{"compound": "CS2", "space_group": "P42/mnm", "system": "under 4 GPa pressure", "method": "r2SCAN+D3(BJ)", "remark": "doubtful", "reciprocal of the direction-averaged inverse hole effective mass [m0]": 0.654}
{"compound": "Hf2TeSe6", "space_group": "P-31m", "method": "LAK", "remark": "doubtful: it includes the strain energy of another functional's geometry", "enthalpy of formation [eV per atom]": -0.9}
{"compound": "Cu2SO3", "space_group": "P21/c", "system": "(010) in-plane biaxial strain of -1.6%", "method": "GGA-PBEsol", "strong-absorption edge at α = 10 × 10⁴ cm⁻¹ [eV]": 2.137, "reflectance at 589 nm [%]": 25.05, "589 nm refractive index": 2.932, "k at 589 nm": 0.432, "193 nm refractive index": 1.878, "k at 193 nm": 0.856}
{"compound": "Mg6SSeTe4", "space_group": "P3m1", "system": "shear strain of +2.25% between the [0001] and [11-20] directions", "method": "GGA-PBEsol", "electron effective mass [m0]": 0.23}
{"compound": "Pt2S3Te", "space_group": "P-1", "system": "under 2 GPa pressure", "method": "SevenNet-l3i5 (machine-learned potential)", "remark": "doubtful: it relaxed to a cell whose proportions differ from the given one's by over 8%", "volume per atom [Å3/atom]": 21}
{"compound": "KAuBa2Sb2", "space_group": "P-6m2", "method": "SevenNet-l3i5 (machine-learned potential)", "volume per atom [Å3/atom]": 37}
{"compound": "NaSc2AsO6", "space_group": "R3", "method": "SevenNet-0 (machine-learned potential)", "volume per atom [Å3/atom]": 12}
{"compound": "Ga5Al3Se7S", "space_group": "P3m1", "system": "under 2 GPa pressure", "method": "HSE06+D3", "unit cell dimension a [Å]": 3.688, "lattice constant c [Å]": 31.37, "mass density [g/cm³]": 4.559, "average nearest-neighbor distance ⟨dNN⟩ [Å]": 2.418, "smallest first-neighbour distance of selenium [Å]": 2.416, "largest Se–ligand distance in the first coordination shell [Å]": 2.436}
{"compound": "Ti2Pt6B", "space_group": "Fm-3m", "method": "r²SCAN", "enthalpy of formation [eV per atom]": -0.6}
{"compound": "In2Ga4SeS5", "space_group": "Cm", "method": "PBEsol+D3(BJ)", "reciprocal of the direction-averaged inverse hole effective mass [m0]": 0.322}
{"compound": "Rb2TeO2F4", "space_group": "I4/m", "system": "ε = -2.25% along [100], all other strain components zero", "method": "HSE06", "calculated bandgap [eV]": 5.4}
{"compound": "CF4 phase II", "system": "under 0.5 GPa pressure", "lab value": "CF4 (C2/c) at ambient pressure: volume 13.28 Å³/atom (diffraction)", "method": "PET-OMAD-S+D3(BJ) (machine-learned potential)", "volume per atom [Å3/atom]": 13}
{"compound": "MgTiP2O8", "space_group": "C2/m", "method": "r²SCAN", "volume per atom [Å3/atom]": 11}
{"compound": "ScCr5N6", "space_group": "C2/m", "system": "at 4 GPa", "method": "GGA-PBEsol", "magnetization M [μB per atom]": 0.9}
{"compound": "α-YC2", "system": "shear strain of +1.8% between the [100] and [001] directions", "method": "MN15-L", "DOS near EF (about ±0.2 eV) [states/eV per atom]": 0.245, "mean magnitude of the group velocity on the Fermi surface [10⁵ m/s]": 9.696}
{"compound": "Ge2Mg2STe3", "space_group": "P4/mmm", "method": "r²SCAN", "volume per atom [Å3/atom]": 25}